Computed values

At the r2SCAN meta-GGA level, FeCo2Te4 [C2/m] (remark: doubtful: it includes the strain energy of another functional's geometry) shows a ΔEf of -0.03 eV per atom.
At the DFT (PBEsol) level, Li2 Mg1 S4 Si1 [I-42m, No. 121] shows a lowest optical phonon frequency at Γ (imaginary shown as negative) of 110.7 cm⁻¹.
At the r2SCAN meta-GGA level, Al1 Ga1 In1 P3 [P3m1, No. 156] shows a hole conductivity effective mass (directional harmonic mean) of 0.285 mₑ.
According to HSE06 hybrid DFT, Ge1 La4 Mg3 [P4/mmm, No. 123] (biaxially strained by +1.5% in the (110) plane) has a density of states within about 0.2 eV of the Fermi energy of 0.660 states/eV per atom.
According to PET-OMAD-S (machine-learned potential), TiVN2 [R-3m] (+2.4% uniaxial strain along [11-20], other dimensions held) has a strain energy Es of 7.006 meV/atom and a uniaxial stress σ (positive in tension) of 10.48 GPa.
According to HSE06 hybrid DFT, P1 V1 [I4₁md, No. 109] has a calculated electronic band gap of 0.00 eV.
As measured, Ge (Fd-3m) has a shear modulus of 55.3 GPa and a Young's modulus of 133 GPa (polycrystal, 298 K). At the DFT (PBEsol) level, hexagonal-diamond Ge [P6₃/mmc, No. 194] shows a G_VRH of 46.44 GPa, a Young's modulus E in the Hill approximation of 113.0 GPa, a C11 of 133.4 GPa, a C12 of 37.41 GPa, a C13 of 24.93 GPa and a C33 of 155.5 GPa.
At the r2SCAN+D3(BJ) level, Sb2 Te1 Zn1 [R3m, No. 160] shows a C44 of 17.08 GPa and a Poisson's ratio (Voigt–Reuss–Hill average) of 0.264.